DFT results

formula & symmetry & system & functional & result & experimental value \\
\hline
Al2 Ni1 Ru1 Ti2 & P-6m2 & - & PET-OMat-S (machine-learned potential) & elastic modulus C$_{44}$ 10.86 GPa; Hill-averaged Poisson ratio 0.413; longitudinal sound speed in the polycrystalline material 5.536 km s⁻¹; transverse acoustic velocity v$_T$ in polycrystalline form 2.134 km s⁻¹; Θ$_D$ (elastic) 295.2 K & - \\
Al2 Ga1 N3 & Immm & at 6 GPa & HSE06 & calculated band-gap energy 4.31 eV & Al2 Ga1 N3 (alloy, P63mc): band gap = 4.87 eV (film, optical transmittance and reflectance) \\
As1 B4 N2 P1 & P3m1 & - & PBEsol & K$_0$ 203 GPa & - \\
ZrO2 & P42/nmc & +3% shear strain between [100] and [001] & PBEsol & total energy per atom referenced to zero strain 0.996 meV atom⁻¹; σ$_{shear}$ 0.918 GPa & - \\
Al1 K1 Se1 Te1 & I2$_1$2$_1$2$_1$ & +3.6% uniaxial strain along [010] & mBEEF & total energy per atom referenced to zero strain 5.146 meV atom⁻¹; axial stress under uniaxial loading (tensile positive) 1.401 GPa & - \\
hexagonal TiB$_2$ & - & -2.25% uniaxial strain along [11-20] & r2SCAN & minimum optical phonon frequency ω$_{min}$ at the Γ point (imaginary modes negative) 514.6 cm⁻¹ & - \\
GaAl3PN2As & Pm & - & r2SCAN & volume 15.4 Å^3/atom & - \\
As1 Ga4 P1 Sb2 & I-4 & - & PET-OMat-S (machine-learned potential) & K$_0$ 54 GPa & - \\